Simulation summary

BiMn2O5 in Pbam, No. 55 by AM05 → volume 11.3 Å³ per atom [experimental value: volume 11.59 Å³/atom (diffraction)]
zincospiroffite (Zn2Te3O8) by DFT-PBE → volume 15.7 Å³ per atom [experimental value: volume 14.82 Å³/atom (diffraction)]